Calculated properties

compound; symmetry; case; theory; result; measured
hafnium niobium germanide HfNbGe; Pnma; -; DFT-r2SCAN; cell volume per atom 18.2 Å³/atom; -
Bi2MnSe4; R-3m; -; r²SCAN+rVV10; electron effective mass m* 0.19 m_e; -
lanthanum molybdenum nitride La₂MoN₃; Immm; -; r²SCAN, harmonic; "softest optical mode frequency at the Γ point (r2SCAN, negative for an unstable mode) 105 cm^-1; highest Γ-point phonon frequency without LO-TO splitting (r2SCAN) 590 cm^-1; r2SCAN frequency of the softest cell-doubling mode (imaginary shown as negative) -53 cm^-1; r2SCAN imaginary soft-mode frequency (most negative value, 0 if none) -53 cm^-1; r²SCAN maximum phonon frequency ω_max 726 cm^-1"; -
ordered ZrSe₁.₅S₁.₅; Pm; -; HSE06+D3; "theoretical minimum vertical gap between the valence and conduction bands 1.19 eV; theoretical E_gap with SO coupling 1.05 eV; theoretical density 4.97 g/cc; formation energy ΔE_cp relative to the most competing phases 55 meV per atom"; -
Y2Ge; P-62m; (11-21) surface; DFT-PBEsol; specific surface energy 1.12 J/m2; -
silver niobium oxide Ag₂Nb₄O₁₁; Cc; -; DFT-HSE06; "theoretical minimum vertical gap between the valence and conduction bands 3.77 eV; theoretical density 6.11 g/cc; formation energy ΔE_cp relative to the most competing phases 24 meV per atom"; Ag2Nb4O11 (R3c): smallest direct gap 3.3 eV (powder, UV-visible diffuse reflectance)
Cu₂Ga₂Se₃S; C2; -; DFT-r2SCAN; magnetic moment per atom 0.00 μ_B/atom; -
cesium platinum carbide Cs₂PtC₂; P3̄m1; -; DD-RSH-CAM with spin-orbit coupling; theoretical band-gap energy 2.16 eV; -